First-principles data

Formula	Space group	Case	Theory	Remark	Result	expt.
Mo3S4Se2	Cm	external pressure of 6 GPa	HSE06+D3	-	calculated Eg^dir 1.544 eV	-
Li2CaPbCl6	R3	+3% uniaxial strain along [0001], other dimensions held	PBE0	-	calculated Eg^dir 6.108 eV	-
B2NSb	-	two-dimensional (2D) nanosheet, in-plane εxx = εyy = +0.75%	DFT-LDA	doubtful: the gap is so narrow that the bands may be crossed or inverted	calculated Eg^dir 0.114 eV	-
Cd8SeS3Te4	C2	-	r2SCANh	-	calculated Eg^dir 1.648 eV	-
SiSe	Imma	-	GW (G0W0 from HSE06)	-	calculated Eg^dir 1.301 eV	-
HfGeO4	I-4m2	on the lattice of TiGeO4	M08-HX	-	calculated Eg^dir 9.428 eV	-
Mo3S3Se2Te	Cm	-	HSE06+D3(BJ)	-	calculated Eg^dir 1.826 eV	-
PdY4O7	C2/m	-	GW (G0W0 from r2SCAN)	-	calculated Eg^dir 3.082 eV	-
Al5BNP3As2	Pm	+1% biaxial strain parallel to (100)	revTPSS	doubtful: the gap is so narrow that the bands may be crossed or inverted	calculated Eg^dir 0.072 eV	-
2H-GaS	-	external pressure of 4 GPa	DD-PBE0	-	calculated Eg^dir 2.638 eV	GaS (P63/mmc) at ambient pressure: smallest direct gap 2.8 eV (298 K, approximate one-photon absorption edge)
O	C2/c	-	HSE06+D3(BJ)	-	calculated Eg^dir 0.744 eV	-
TaRb3Te4	I-43m	+1.2% biaxial strain parallel to (001)	DD-PBE0	-	calculated Eg^dir 2.561 eV	-
RbCl	R3m	-	hybrid DFT (HSE06)	-	calculated Eg^dir 6.007 eV; hole conductivity effective mass (directional harmonic mean) 1.922 m_0	RbCl (Fm-3m): band gap 8.3 eV
C6H9GaF3NO	P21/c	-	HSE06+D3(BJ)	-	calculated Eg^dir 4.871 eV	-
ordered In0.5Ga0.5As	P3m1	-	HSE12s	-	calculated Eg^dir 0.538 eV	In0.5Ga0.5As (alloy, F-43m): band gap 0.75 eV
Mg4Cd2S5Se	P3m1	-	PBE0	-	calculated Eg^dir 2.976 eV	-
BaOsGeO6	P312	+3.6% shear strain between [1-100] and [11-20]	TPSS	doubtful: the gap is so narrow that the bands may be crossed or inverted	calculated Eg^dir 0.212 eV	-
TeAsCl	P3m1	-	HSE06+D3	-	calculated Eg^dir 1.833 eV; arithmetic mean of the Voigt and Reuss shear moduli 16.87 GPa; E_VRH 41.38 GPa; elastic stiffness c11 81.73 GPa; elastic stiffness c12 17.84 GPa; elastic stiffness c13 10.05 GPa	-
gamma-N	-	-	sX-LDA	-	calculated Eg^dir 9.114 eV	N2 (Pa-3): optical gap 8.5 eV (film, 6 K, VUV absorption)
AlAsSiS	P3m1	-1% biaxial strain parallel to (0001)	RS-DDH	-	calculated Eg^dir 2.870 eV; median optical transition energy 5.734 eV	-
Ag2BiNaCl6	R3	external pressure of 6 GPa	evGW0@PBEsol	-	calculated Eg^dir 4.905 eV	-
ordered Sn0.5Ge0.5Se0.5Te0.5	P21/m	-	hybrid DFT (HSE06)	-	calculated Eg^dir 0.737 eV	-
AgNCO	P21/m	-	HSE06+D3	-	calculated Eg^dir 4.649 eV	-
SbAs3Se6	P21/m	uniaxially strained by +1.6% along [100]	HLE17	-	calculated Eg^dir 1.017 eV	-